{"formula": "CoPd2Sb", "sg": "P-3m1, No. 164", "xc": "GGA-PBE", "V/N [A^3/atom]": 16.8}
{"formula": "MnFe3Co2Ni2", "sg": "Fmmm, No. 69", "case": "+2% (001) biaxial strain", "xc": "PET-OMat-S (machine-learned potential)", "V/N [A^3/atom]": 11.9}
{"formula": "WMo2", "sg": "Fmmm, No. 69", "case": "ε_[001] = +4.5%, uniaxial", "xc": "PET-OMat-S (machine-learned potential)", "V/N [A^3/atom]": 16.2}
{"formula": "ordered In0.5Ga0.5Se0.5Te0.5", "sg": "Ima2, No. 46", "xc": "r²SCAN", "V/N [A^3/atom]": 29.1}
{"formula": "Ga4C", "sg": "R-3m, No. 166", "xc": "MACE-MPA-0 (machine-learned potential)", "V/N [A^3/atom]": 19.4}
{"formula": "InBP2", "sg": "P-4m2, No. 115", "xc": "GGA-PBEsol", "V/N [A^3/atom]": 17.5}
{"formula": "GeSi5", "sg": "P-6m2", "xc": "r²SCAN", "V/N [A^3/atom]": 20.5}
{"formula": "alpha-Si3N4", "sg": "P31c", "case": "-1.5% biaxial strain in the (0001) plane", "experiment": "unstrained Si3N4 (P31c): volume 10.49 Å³/atom (diffraction)", "xc": "GGA-PBE", "V/N [A^3/atom]": 10.4}
{"formula": "LaIr3Ge2", "sg": "P6/mmm, No. 191", "case": "ε_[1-100] = +3%, uniaxial", "xc": "MACE-MPA-0 (machine-learned potential)", "V/N [A^3/atom]": 18.2}
{"formula": "Hf3Ti2Ga3", "sg": "P63/mcm", "case": "-1.2% biaxial strain in the (0001) plane", "xc": "r²SCAN", "V/N [A^3/atom]": 17.7}
{"formula": "ordered Ta0.5Nb0.5C", "sg": "P-6, No. 174", "xc": "revPBE", "V/N [A^3/atom]": 12.4}
{"formula": "ordered ZnS0.2Se0.4Te0.4", "sg": "R3m, No. 160", "xc": "Stillinger-Weber (force field)", "V/N [A^3/atom]": 24.6}
{"formula": "Al4HfZrC5", "sg": "R3m, No. 160", "case": "-2% (11-20) biaxial strain", "xc": "SevenNet-l3i5 (machine-learned potential)", "V/N [A^3/atom]": 11.7}
{"formula": "ZnSe", "sg": "P63/mmc, No. 194", "experiment": "ZnSe (F-43m): volume 22.55 Å³/atom (diffraction)", "xc": "GGA-PBEsol", "V/N [A^3/atom]": 18.5}
{"formula": "CrMo3N4", "sg": "P63mc, No. 186", "case": "under 5 GPa pressure", "xc": "GGA-PBEsol", "V/N [A^3/atom]": 9.3}
{"formula": "rock-salt RbBr", "sg": "Fm-3m", "case": "at 2 GPa", "experiment": "RbBr (Fm-3m) at ambient pressure: volume 40.65 Å³/atom (diffraction)", "xc": "revTPSS", "V/N [A^3/atom]": 37.9}